DFT results

When TaZn2Al (P4/mmm) is calculated with r²SCAN+SOC, the atomic volume is 15 A^3/atom.

We ran HSE on Nb3AsP2 (P-6m2) and found that its atomic volume is 16 A^3/atom.

When TiNbWAl (P4mm, #99) (5 GPa) is calculated with GGA-PBEsol, the atomic volume is 16 A^3/atom.

We ran GGA-PBEsol on Ga3P2As (I-4m2, #119) (biaxially strained by -1% in the (001) plane) and found that its atomic volume is 21 A^3/atom.

We ran MS-B86bl on SrPdRhGe2 (I-4m2) and found that its atomic volume is 20 A^3/atom.

We ran r²SCANh on ordered ScGa0.5Al1.5P3 (P31m, #157) and found that its atomic volume is 22 A^3/atom.

When K2BrCl (Cmmm) is calculated with r²SCAN, the atomic volume is 48 A^3/atom.

We ran OFR2 on Hf2Ta3Rh (R-3m, #166) and found that its atomic volume is 19 A^3/atom.

Measurements on ZrOS (P213) find a volume of 15.40 Å³/atom (diffraction). When PbFCl-type ZrOS is calculated with rev-vdW-DF2, the atomic volume is 14 A^3/atom.

We ran r²SCAN on Ga5Al2SbAs6 (R3m, #160) and found that its atomic volume is 24 A^3/atom.

When ordered Zr0.5Ti0.5Si (Amm2, #38) is calculated with HSE, the atomic volume is 16 A^3/atom.

We ran rVV10 on O (C2/m, #12) and found that its atomic volume is 12 A^3/atom.

We ran HISS on ordered Al0.4In0.2Ga0.4As (Cm, #8) and found that its atomic volume is 24 A^3/atom.

When NbAg3 (P4/nmm, #129) is calculated with r²SCAN-L, the atomic volume is 18 A^3/atom.

When ZrNiAl (P63/mmc) is calculated with rev-vdW-DF2, the atomic volume is 16 A^3/atom.

We ran r²SCAN on BaMgB2O5 (C2, #5) (biaxially strained by -0.5% in the (100) plane) and found that its atomic volume is 13 A^3/atom.

We ran vdW-DF on CdMg2STe2 (C222, #21) and found that its atomic volume is 29 A^3/atom.

In experiments on CdSe (P63mc), the volume is 28.05 Å³/atom (diffraction). We ran PET-MAD-S 1.6 (machine-learned potential) on wurtzite CdSe (P63mc, #186) and found that its atomic volume is 29 A^3/atom.

In experiments on VN (Fm-3m), the volume is 8.79 Å³/atom (diffraction). When VN (P-62m, #189) is calculated with HSE, the atomic volume is 9 A^3/atom.

When HfCuZn2 (F-43m, #216) is calculated with PET-OMat-S (machine-learned potential), the atomic volume is 15 A^3/atom.

When unstrained WN (P-6m2) is measured, the volume is 10.23 Å³/atom (diffraction). When δ-WN (P-6m2, #187) (biaxially strained by +1% in the (10-10) plane) is calculated with LDA, the atomic volume is 10 A^3/atom.

We ran PET-OMat-S (machine-learned potential) on In4Al2PSb5 (P3m1, #156) (biaxially strained by +3% in the (0001) plane) and found that its atomic volume is 34 A^3/atom.

When MnBeZn2O4 (I-42m) (-0.8% uniaxial strain along [110]) is calculated with GGA-PBEsol, the atomic volume is 10 A^3/atom.

When Cd3Sc3Sb3SeS2 (Cm, #8) is calculated with GGA-PBEsol, the atomic volume is 30 A^3/atom.